stannite Cu2ZnGeSe4 in I-42m, cobalt incorporated on the copper sublattice (CoCu), 1 in 8 | HSEsol (remark: doubtful: the moment doesn't fit the electron count, so bands are partly filled on this k-mesh) | calculated largest energy gap near the Fermi level 0.615 eV | calculated energy gap between occupied and unoccupied states 0.000 eV | total magnetic moment per cell 2.75 μ_B | maximum atom-resolved spin moment 2.479 μ_B; vs measured: undoped Cu2ZnGeSe4 (I-4): band gap 1.38 eV (powder, diffuse reflectance)
MnPt5(100) surface in Cmmm, 7.7 Å film | HSE | calculated band-gap energy 0.0 eV
ZrNb2N3 in R32 | r²SCAN | density of electronic states g(E) within roughly 0.4 eV on either side of the Fermi level 0.331 states/eV per atom
RhCoZnAl in F-43m | GGA-PBEsol | elastic stiffness c44 123.0 GPa | Poisson's ratio (Voigt–Reuss–Hill average) 0.289 | longitudinal wave velocity of the polycrystalline aggregate 6.174 km s⁻¹ | shear sound speed (polycrystalline) 3.363 km s⁻¹ | elastic Debye temperature θ_D 484.2 K
Sr2CdSb2(100) surface in Cmc21, 7.1 Å film | HSE | ⟨d_NN⟩ 3.003 Å | separation of the film's two opposite outermost atomic planes 5.363 Å | minimum interatomic distance 2.794 Å
CrWTiHf2N5 in Imm2 | PBEsol+DMFT | calculated band-gap energy 0.0 eV
Bi4SSeTe4 in Cm | r²SCAN | calculated band-gap energy 0.9 eV
Y2NiZn7 in P-4m2, neutral Ni-on-Zn antisite (site 5 of 5), 30-atom cell, from the pure elements | MACE-MPA-0 (machine-learned potential) | formation energy 0.0 eV
MgCu2Zn4 in R-3m | WC | density of electronic states g(E) within roughly 0.2 eV on either side of the Fermi level 0.186 states/eV per atom
ScCuGe in P-62m | r²SCAN | calculated band-gap energy 0.0 eV
InSbCl6 in P312, neutral chlorine monovacancy (VCl), 24-atom cell | r2SCAN+D3(BJ) | calculated largest energy gap near the Fermi level 1.086 eV | calculated energy gap between occupied and unoccupied states 0.881 eV
α-cristobalite SiO2, iridium incorporated on the silicon sublattice (IrSi), 1 in 8 | AM05 | total magnetic moment per cell 3 μ_B | maximum atom-resolved spin moment 1.749 μ_B